Simulation summary

YbCu2Si2 in I4/mmm was studied in DFT-r2SCAN, where its bulk modulus equals 111 GPa. In the lab, YbCu2Si2 (I4/mmm) shows a bulk modulus of 168 GPa.